DFT results

Task: estimate the HSE06 result for a 2D sheet of In4Te2SeS (remark: doubtful).
Answer: electron affinity 3.84 eV

Task: estimate the PBEsol result for RbMg4ScAs4 (space group P2/m).
Answer: lattice constant a 7.056 Å, lattice constant b 4.324 Å and lattice constant c 7.647 Å

Q: What does PBEsol give for B2 TiRu (110) (space group Pm-3m) (slab thickness = 6.5 Å)?
A: The density of states within about 0.2 eV of the Fermi level is 0.751 states/eV per atom.

Q: What does PET-OMat-S (machine-learned potential) give for an In-for-Ge substitution (site 1 of 2) in ordered Sn0.25Ge0.75Se2 (space group P-4) (on 1 of 6 sublattice sites) (remark: doubtful: it relaxed to a cell whose proportions differ from the given one's by over 8%)?
A: The substitution energy is 0.02 eV.

Q: What does r2SCAN give for a neutral vacancy on the Cu sublattice in fluorite-type Al2Cu (space group Fm-3m) (24-site supercell)?
A: The mean outward shift of the defect site's first shell of neighbours is -0.014 Å and the largest shift of a host atom is 0.014 Å.

Q: What does PBEsol give for NiCuAl (11-20) (space group P3m1) (slab thickness = 6.6 Å)?
A: The surface energy is 1.70 J/m².

Q: What does WC give for CsKAgGaF6 (space group F-43m) (remark: doubtful: the cell and its end members may not have kept one structure)?
A: The energy of mixing from Cs2AgGaF6 and K2AgGaF6 in the Fm-3m structure is 3.783 meV/atom.

Task: estimate the LDA result for the (10-10) surface of Ta2NbC3 (space group P-3m1) (5.4 Å film).
Answer: work function 4.55 eV

Q: What does PBE give for Co2Ni4P3 (space group Amm2)?
A: The mean distance from Co to its 4 nearest neighbours is 2.381 Å.

Task: estimate the PET-MAD-S 1.6 (machine-learned potential) result for cubic ZnS.
Answer: volume 19.6 Å³ per atom
In the lab, it shows a volume of 19.84 Å³/atom (diffraction).

Task: estimate the r2SCAN result for a Sb-for-Ti substitution in cubic SrTiO3 (on 1 of 7 sublattice sites).
Answer: calculated widest gap near the Fermi level 2.717 eV and calculated gap between filled and empty levels 0.000 eV
In the lab, undoped SrTiO3 (Pm-3m) shows a band gap of 3.2 eV (powder, photoelectrochemical photocurrent spectrum).

Task: estimate the HSE06@PBE result for a 2D sheet of H5As3O10 (space group P-1) (N = 2 layers).
Answer: ionization energy 8.85 eV

Q: What does PBEsol give for TiNbAlC (space group P-3m1)?
A: The volume is 14.0 Å³ per atom.

Task: estimate the PBEsol result for the neutral O interstitial in PbSiGe2 (space group P-4m2) (32-site supercell).
Answer: density of states within about 0.4 eV of the Fermi level 0.116 states/eV per atom

Q: What does LDA give for rutile HfO2 (001) (space group P4_2/mnm) (slab thickness = 9.6 Å)?
A: The electron affinity is 2.57 eV.
Experimentally, HfO2 (phase not stated) has an electron affinity of 2.5 eV.

Task: estimate the PET-OMAD-S (machine-learned potential) result for InAl2P3 (100) (space group Imm2) (slab thickness = 8.0 Å).
Answer: surface energy 0.89 J/m²